Computed values

Ag₂AlLi (space group Pm3̄m, no. 221)
functional: PBEsol+D3(BJ)
remark: doubtful: it includes the strain energy of another functional's geometry
relative energy vs. Fm3̄m ordering: 63.60 meV atom⁻¹

NaHF2 (space group R-3m)
functional: DFT (PBE)
remark: doubtful: it includes the strain energy of another functional's geometry
enthalpy of formation: -2.28 eV/atom
observed: formation enthalpy -216.6 kcal/mol (298 K)

C₃Si (space group P4̄m2, no. 115)
functional: DFT (PBEsol)
average volume per atom: 7.9 Å³/atom

Co₆Ge₃MgSi₃ (space group P6̄m2, no. 187)
functional: DFT (PBE)
DOS within ~0.4 eV of EF: 0.533 states/eV per atom

BaSrTiZrO6 (space group F-43m)
functional: MACE-MPA-0 (machine-learned potential)
bulk modulus K: 158 GPa

Ge₂W (space group I4/mmm, no. 139), +0.75% [001] uniaxial strain
functional: DFT (PBEsol)
lattice constant a: 3.301 Å
unit-cell parameter c: 8.256 Å
crystallographic density Dx: 12.15 g/cm^3
mean nearest-neighbour distance: 2.687 Å
shortest W–X distance (X in the first shell): 2.693 Å
longest W bond length in the first coordination shell: 2.786 Å
observed: Ge2W (β, C11b MoSi2-type, I4/mmm): a = 3.32, c = 8.192 Å (high-pressure synthesised phase); unstrained Ge2W (MoSi2 type, I4/mmm): density 12.1 g/cm³ (X-ray density, Ge-rich limit of homogeneity range, X-ray powder diffraction)

CsLiMn₃O₆ (space group C2, no. 5)
functional: DFT (PBEsol)
crystallographic density Dx: 4.720 g/cm^3
mean nearest-neighbour distance: 1.976 Å
lattice constant a: 5.578 Å
b: 8.385 Å
unit-cell parameter c: 6.130 Å
∠(a, c) of the conventional cell: 100.5 deg

O₂SnZn (space group Pm, no. 6), external pressure of 2 GPa
functional: r2SCAN+D3(BJ)
theoretical minimum direct band gap: 0.534 eV

BaRu₂SSb₂ (space group P4/mmm, no. 123)
functional: DFT (r2SCAN)
total magnetic moment per atom: 0.33 μ_B/atom

NaYF4 (space group R-3m), at 5 GPa
functional: DFT (PBE)
theoretical minimum direct band gap: 7.008 eV

S₄SnTa, freestanding sheet, +0.75% in-plane uniaxial strain perpendicular to the shortest lattice vector
functional: DFT (PBEsol)
lateral strain ε_lat (in-plane): -0.147 %

ordered FeSe₀.₅Te₀.₅ (space group P3̄m1, no. 164)
functional: DFT (PBEsol)
total magnetic moment per atom: 1.14 μ_B/atom

AsFe₂I, freestanding sheet, +0.5% in-plane uniaxial strain perpendicular to the shortest lattice vector
functional: rVV10
total magnetic moment per atom: 1.27 μ_B/atom

TaVO5 (space group P21/m), +2% biaxial strain in the (100) plane
functional: PET-OMAD-S (machine-learned potential)
strain energy: 13.32 meV atom⁻¹
mean in-plane normal stress in the tension-positive convention: 8.220 GPa

HfS₂ (space group P3̄m1, no. 164), in the HfSe₂ lattice
functional: PBE+D3(BJ)
remark: without LO-TO splitting
maximum zone-center phonon frequency (no LO-TO splitting): 307 cm⁻¹
observed: unstrained HfS2 (1T, P-3m1): highest zone-centre phonon 337.4 cm⁻¹ (single crystal, 300 K, Raman scattering)

As₄BSb₃ (space group Amm2, no. 38)
functional: MACE-MPA-0 (machine-learned potential)
remark: doubtful: it relaxed to a cell whose proportions differ from the given one's by over 8%; without LO-TO splitting
maximum zone-center phonon frequency (no LO-TO splitting): 450 cm⁻¹